Simulation summary

Calculations on PbY2ZrO6 (C2) with r2SCAN yield a volume of 14.2 Å³ per atom.

With r2SCAN, we obtain for CaCoCrVSe6 (P-1) (remark: the magnetic order is undecided) a largest atomic moment of 2.83 μB, a magnetisation of 0.25 T and a size of the spin polarisation at Fermi level of 90 %.

With r2SCAN, we obtain for LaCoHf2N4 (C2/m) a density of 9.11 g/cm³, an energy above competing phases of 202 meV/atom, a cohesive energy of 6.42 eV/atom and a states at Fermi level of 0.11 per eV per atom.

With r2SCAN+U, we obtain for MgMnVO4 (Imma) a volume of 10.9 Å³ per atom.

With r2SCAN, we obtain for CaFeCoAl2 (I-4m2) a volume of 17.2 Å³ per atom.

Calculations on Y2ZrGeSe6 (C2/m) with r2SCAN+rVV10 yield a volume of 26.4 Å³ per atom.

With r2SCAN, we obtain for TaCo6Ga (Fm-3m) (remark: the magnetic order is undecided) a largest atomic moment of 1.56 μB, a magnetisation of 0.00 T, a size of the spin polarisation at Fermi level of 0.00 % and a lead of parallel spins over the best other order of -2 meV per magnetic atom.

With r2SCAN, we obtain for ZrSi2N4 (Pbca) a net magnetic moment of 0.00 μB per atom.

With r2SCAN+rVV10, we obtain for SrSb2Te4 (P3121) a volume of 37.9 Å³ per atom.

With r2SCANh, we obtain for Rb3Bi2CuS5 (P2/c) a calculated band gap of 1.50 eV.

Calculations on Sr2Mo2O5 (I4/mmm) with r2SCAN yield a net magnetic moment of 0.00 μB per atom.

With r2SCAN+rVV10, we obtain for Ge5Te3 (P-3m1) a volume of 26.9 Å³ per atom.

With r2SCAN, we obtain for In3Al2N5 (Cmc21) a calculated least direct gap of 1.60 eV. Measurements on Al0.40In0.60N (alloy, P63mc) find an optical gap of 2.3 eV (film, 298 K, apparent gap, high residual carrier concentration, optical transmittance).

With r2SCAN+rVV10, we obtain for Ga2TaSe5 (P1) a volume of 24.9 Å³ per atom.

With r2SCAN+rVV10, we obtain for CoPdSb2 (P-3m1) a volume of 18.3 Å³ per atom.

With r2SCAN+rVV10, we obtain for AlSnAsO4 (R3m) a density of 4.09 g/cm³, an energy above competing phases of 380 meV/atom and a cohesive energy of 4.91 eV/atom.

Calculations on CaCu (P63/mmc) (no spin) with r2SCAN yield a volume of 26.6 Å³ per atom.

Calculations on AgCuRhTiO4 (Cm) with r2SCAN+U yield a formation energy of -1.58 eV per atom.

With r2SCAN+rVV10, we obtain for CrP (Pnma) a volume of 13.7 Å³ per atom. Measurements on it find a volume of 12.47 Å³/atom (diffraction).

Calculations on NbV2O6 (Cc) with r2SCAN+U yield a formation energy of -2.68 eV per atom.

With r2SCAN+rVV10, we obtain for Ag2BiIO6 (R-3) a density of 8.02 g/cm³, an energy above competing phases of 28 meV/atom and a cohesive energy of 3.32 eV/atom.

Calculations on ZrFeSn2 (Cmcm) with r2SCAN yield a largest atomic moment of 2.36 μB, a magnetisation of 0.00 T, a size of the spin polarisation at Fermi level of 0.00 % and a lead of parallel spins over the best other order of -133 meV per magnetic atom.

With r2SCAN, we obtain for Cm2ZrO5 (C2/c) a formation energy of -3.58 eV per atom.

Calculations on Mo2CoNiPt3 (Imm2) with r2SCAN yield a volume of 14.2 Å³ per atom.

With r2SCAN, we obtain for MgV3N4 (P63/mmc) (remark: the magnetic order is undecided) a largest atomic moment of 0.10 μB, a magnetisation of 0.05 T, a size of the spin polarisation at Fermi level of 29 % and a lead of parallel spins over the best other order of 0.0 meV per magnetic atom.

With r2SCAN, we obtain for Ag3InGeO5 (Cmcm) a formation energy of -1.05 eV per atom.

With r2SCAN, we obtain for LiAlBPN4 (I-4) a formation energy of -1.10 eV per atom.

With r2SCAN+U, we obtain for Ni2Sn3O8 (R-3m) a bulk modulus of 101 GPa.

Calculations on MgTiNb2 (Fm-3m) with r2SCAN yield a density of 5.85 g/cm³, an energy above competing phases of 343 meV/atom, a cohesive energy of 4.47 eV/atom and a states at Fermi level of 0.82 per eV per atom.

Calculations on BaPdSc2O6 (P63/mcm) with r2SCAN+rVV10 yield a net magnetic moment of 0.00 μB per atom.

Calculations on FrMoO3F (P4bm) with r2SCAN+rVV10 yield a formation energy of -2.46 eV per atom.

With r2SCAN, we obtain for cubic thallium(III) oxide a formation energy of -0.78 eV per atom. When it is measured, the formation enthalpy is -390.6 kJ/mol (298 K).